ZnPo (F4̄3m, No. 216)
functional: hybrid DFT (HSE06)
calculated smallest direct gap: 0.47 eV
calculated Eg (with SOC): 0.00 eV

Na₂GeSe₃ (P2₁/c, No. 14)
functional: hybrid DFT (HSE06)
calculated smallest direct gap: 2.66 eV
calculated Eg (with SOC): 2.61 eV
calculated density: 3.59 g cm⁻³
ΔE vs. competing phases: -6 meV/atom
observed: band gap = 2.6 eV (absorption edge in optical transmission); Na2GeSe3 (monoclinic, second modification): density = 3.72 g/cm³ (X-ray density)

ZnSrOS (P6₃mc, No. 186)
functional: hybrid DFT (HSE06)
calculated smallest direct gap: 3.82 eV
calculated Eg (with SOC): 3.79 eV

ZnSrOSe (P6₃mc, No. 186)
functional: hybrid DFT (HSE06)
calculated smallest direct gap: 3.14 eV
calculated Eg (with SOC): 3.01 eV
calculated density: 4.94 g cm⁻³
ΔE vs. competing phases: -7 meV/atom

RbKTeO3 (P-3)
functional: hybrid DFT (HSE06)
calculated smallest direct gap: 4.93 eV
calculated Eg (with SOC): 4.75 eV

CuAg₂SbS₄ (I4̄, No. 82)
functional: hybrid DFT (HSE06)
calculated smallest direct gap: 1.10 eV
calculated Eg (with SOC): 1.09 eV
calculated density: 4.82 g cm⁻³
ΔE vs. competing phases: 4 meV/atom

pyrochlore Ti₂Lu₂O₇ (Fd3̄m, No. 227)
functional: hybrid DFT (HSE06)
calculated smallest direct gap: 4.36 eV

CdSb₂O₆ (P4₂/mnm, No. 136)
functional: hybrid DFT (HSE06)
calculated smallest direct gap: 2.21 eV
calculated density: 6.84 g cm⁻³
ΔE vs. competing phases: 62 meV/atom

VBa₃O₅ (I4/mcm, No. 140)
functional: hybrid DFT (HSE06)
calculated smallest direct gap: 2.50 eV
calculated density: 5.75 g cm⁻³
ΔE vs. competing phases: 6 meV/atom

ZnCu₂SiSeS₃ (Pc, No. 7)
functional: hybrid DFT (HSE06)
calculated smallest direct gap: 2.79 eV
calculated Eg (with SOC): 2.78 eV

Ge2TeSe (R-3m)
functional: hybrid DFT (HSE06)
calculated smallest direct gap: 0.52 eV
calculated density: 6.03 g cm⁻³
ΔE vs. competing phases: 90 meV/atom

Al₃BN₄ (Cm, No. 8)
functional: hybrid DFT (HSE06)
calculated smallest direct gap: 5.32 eV
calculated density: 3.33 g cm⁻³
ΔE vs. competing phases: 262 meV/atom

BiRuSe (P21/c)
functional: hybrid DFT (HSE06)
calculated smallest direct gap: 1.04 eV

ScTbO₃ (Pnma, No. 62)
functional: hybrid DFT (HSE06)
remark: 4f levels left out
calculated smallest direct gap: 6.34 eV
observed: ScTbO3 (Pnma): optical gap = 5.61 eV (extrapolated as a direct edge, at an unstated temperature, by spectroscopic ellipsometry, on a film)

ScAuO₂ (P6₃/mmc, No. 194)
functional: DFT (r2SCAN)
calculated smallest direct gap: 2.40 eV

cubic Ca₃N₂
functional: DFT (r2SCAN)
calculated smallest direct gap: 1.57 eV
observed: band gap = 1.55 eV (α, anti-bixbyite)

ordered PbTe₀.₈Se₀.₂ (I4/mmm, No. 139)
functional: hybrid DFT (HSE06)
calculated smallest direct gap: 0.86 eV

BeCd₃Te₄ (I4̄2m, No. 121)
functional: HSE06+D3
calculated smallest direct gap: 2.21 eV
calculated Eg (with SOC): 1.91 eV
calculated density: 5.95 g cm⁻³
ΔE vs. competing phases: 17 meV/atom

TaRbO₃ (R3̄, No. 148)
functional: hybrid DFT (HSE06)
calculated smallest direct gap: 6.07 eV
calculated density: 6.34 g cm⁻³
ΔE vs. competing phases: -18 meV/atom

BeZnO₂ (I4̄2d, No. 122)
functional: hybrid DFT (HSE06)
calculated smallest direct gap: 4.61 eV
calculated density: 4.91 g cm⁻³
ΔE vs. competing phases: 55 meV/atom

ordered Mg₀.₂Zn₀.₈Se (P3m1, No. 156)
functional: hybrid DFT (HSE06)
calculated smallest direct gap: 2.56 eV
calculated Eg (with SOC): 2.42 eV

kesterite-type SnMgCu₂Se₄
functional: hybrid DFT (HSE06)
calculated smallest direct gap: 1.10 eV
calculated density: 5.01 g cm⁻³
ΔE vs. competing phases: -2 meV/atom
observed: SnMgCu2Se4 (tetragonal, I-42m): density = 5.197 g/cm³ (X-ray density)

AgLa₃GeSe₇ (P6₃, No. 173)
functional: hybrid DFT (HSE06)
calculated smallest direct gap: 2.35 eV
calculated density: 6.07 g cm⁻³
ΔE vs. competing phases: -39 meV/atom

Ga₂Sr₃P₄ (C2/c, No. 15)
functional: hybrid DFT (HSE06)
calculated smallest direct gap: 1.88 eV
calculated Eg (with SOC): 1.77 eV
calculated density: 3.89 g cm⁻³
ΔE vs. competing phases: -15 meV/atom
observed: density = 3.931 g/cm³ (monoclinic, single crystal, 200 K, X-ray density)

SnGdSbO₆ (P312, No. 149)
functional: hybrid DFT (HSE06)
calculated smallest direct gap: 5.05 eV

ZrBa₄As₄ (P4̄3n, No. 218)
functional: hybrid DFT (HSE06)
calculated smallest direct gap: 1.71 eV
calculated Eg (with SOC): 1.63 eV

orthorhombic CaCsI₃
functional: hybrid DFT (HSE06)
calculated smallest direct gap: 4.60 eV

LiLuS2 (R-3m)
functional: hybrid DFT (HSE06)
calculated smallest direct gap: 4.21 eV

PbCa₃Se₄ (R3̄m, No. 166)
functional: hybrid DFT (HSE06)
calculated smallest direct gap: 2.53 eV
calculated Eg (with SOC): 2.07 eV

Cd₅OS₄ (I4̄, No. 82)
functional: hybrid DFT (HSE06)
calculated smallest direct gap: 1.72 eV
calculated Eg (with SOC): 1.70 eV
calculated density: 5.04 g cm⁻³
ΔE vs. competing phases: 30 meV/atom

rhombohedral perovskite AlLaO₃
functional: hybrid DFT (HSE06)
calculated smallest direct gap: 5.38 eV
calculated Eg (with SOC): 5.32 eV
observed: band gap = 5.6 eV (single crystal, optical measurement)

NaNdS₂O₈ (P1̄, No. 2)
functional: hybrid DFT (HSE06)
remark: 4f levels left out
calculated smallest direct gap: 7.64 eV